First-principles data

[rev-vdW-DF2] trigonal Ga5Al3Se7S in #156, under 1.5 GPa pressure (remark: doubtful): electron effective mass = 0.19 electron masses
[BEEF-vdW] Sc4Pd3Zn in P4/mmm: bulk modulus = 95 GPa
[mBEEF] tetragonal Hf2Cu2GeSiAs2 in #115: density of states within about 0.2 eV of the Fermi level = 0.147 states/eV per atom
[DFT (r2SCAN)] orthorhombic Zn2Cd3S3Se2 in #44: hole mass (harmonic mean over directions) = 0.360 m_e
[DFT (r2SCAN)] hexagonal chromium vanadium tungsten nitride CrV2WN4 in #187, [0001] axis strained uniaxially by -3%: computed band gap = 0.00 eV
[DFT (PBEsol)] MgCd5O6 in P31m: volume = 15.3 Å³ per atom
[DFT (PBEsol)] Ba3FeSn2O9 in P-3m1, +0.8% uniaxial strain along [11-20]: density of states within about 0.4 eV of the Fermi level = 0.167 states/eV per atom, spin polarisation near the Fermi level = 11.77 %, largest spin moment on one atom = 3.165 μB, energy relative to the unstrained cell = 0.482 meV/atom, uniaxial stress, positive in tension = 1.626 GPa
[mBEEF] monoclinic platinum silver bromide PtAgBr6 in #12: computed band gap = 0.00 eV
[MACE-MPA-0 (machine-learned potential)] tetragonal Cs2Ca2PAs in #99: volume = 35.2 Å³ per atom
[DFT (r2SCAN)] rhombohedral Hg2Zn5S5Se2 in #160, +1.6% (0001) biaxial strain: volume = 22.7 Å³ per atom
[DFT (r2SCAN)] rhombohedral nickel titanium oxide NiTiO3 in #155, -3% (0001) biaxial strain (remark: not the ground state): volume = 9.7 Å³ per atom; vs lab value: unstrained NiTiO3 (R-3): volume = 10.08 Å³/atom (diffraction)
[PET-OMat-S (machine-learned potential)] tetragonal Sc-Co-Sn compound Sc5Co4Sn in #123: formation energy = -0.40 eV per atom